DFT results

Formula & Space group & System & Method & Volume [Å³ per atom] & measured \\
\hline
β-Sn & I41/amd & -0.5% biaxial strain in the (110) plane & PET-OMat-S (machine-learned potential) & 28.3 & unstrained Sn (I41/amd): volume = 27.05 Å³/atom (diffraction) \\